DFT results

GGA-PBEsol predicts that In2AuCl3 (P-3m1) has a density of 5.618 g/cm³, a mean distance to the nearest neighbour of 2.921 Å, a lattice constant a of 4.214 Å and a mean distance from the In site to its 6 nearest neighbours of 3.102 Å.
r²SCAN gives Pb2HfNbO6 (P4/mmm) (ordering with P4/mmm symmetry, 67% of pairs unlike) a density of 9.484 g/cm³ and a mean distance to the nearest neighbour of 2.201 Å.
GGA-PBE predicts that In2SbAs (P-4m2) has a density of 5.399 g/cm³, a mean distance to the nearest neighbour of 2.743 Å, a lattice constant a of 4.526 Å, a lattice constant c of 6.400 Å and a mean distance from the Sb site to its 4 nearest neighbours of 2.833 Å.
In the lab, Ag3SI (R3) shows a = 6.904, c = 8.456 Å (diffraction). In the lab, Ag3SI (β, Pm-3m) shows a density of 6.86 g/cm³ (single crystal, measured density). GGA-PBE gives gamma-silver sulfide iodide a density of 6.662 g/cm³, a mean distance to the nearest neighbour of 2.657 Å, a lattice constant a of 6.966 Å, a lattice constant c of 8.586 Å and a shortest distance from Ag to another atom of 2.568 Å.